Formula  Symmetry  experimental value  Method  Volume [Å³ per atom]
rhombohedral ZnPtAs$_2$  R3m, #160  -  PBE  23
triclinic TaNbV$_2$O$_8$  P$\bar{1}$, #2  -  PBE  11
monoclinic In$_3$GaTe$_2$Se$_2$  C2, #5  -  PBEsol  28
Hg8SeSTe6  Amm2  -  PBE+D3(BJ)  32
Li2TaNbO6  R3  -  PBE  11
tetragonal Zr$_2$CN  P4/mmm, #123  -  r²SCAN+D3(BJ)-ATM  12
monoclinic indium metaphosphate (InP$_3$O$_9$)  Cc, #9  volume = 13.12 Å³/atom (diffraction)  MACE-MPA-0+D3(BJ) (machine-learned potential)  13
tetragonal CaBaZr$_2$O$_6$  P4/mmm, #123  -  rigid-ion Morse (force field)  14
tetragonal Hf$_4$SnGeSi$_2$O$_{16}$  P$\bar{4}$m2, #115  -  SevenNet-l3i5 (machine-learned potential)  12
trigonal InBNP  P3m1, #156  -  PET-OMat-S (machine-learned potential)  14
tetragonal YFe$_2$B$_2$  I4/mmm, #139  -  PET-OMat-S (machine-learned potential)  12
orthorhombic SrAu$_2$Ge$_2$  Fmmm, #69  SrAu2Ge2 (I4/mmm): volume = 21.05 Å³/atom (diffraction)  PBEsol  21